Zn2TiO4 (P4122) by DFT (r2SCAN) => volume 11 Å³ per atom [lab value: volume = 10.81 Å³/atom (diffraction)]